Simulation summary

formula	symmetry	functional	remark	maximum zone-center phonon frequency (no LO-TO splitting) [cm-1]	experiment
w-AsB	-	HSEsol	without LO-TO splitting	733	AsB (zinc blende, F-43m): highest zone-centre phonon = 698 cm⁻¹ (single crystal, 294 K, Raman spectroscopy)
LiYMgWN4	P21/c	r²SCAN	without LO-TO splitting	902	-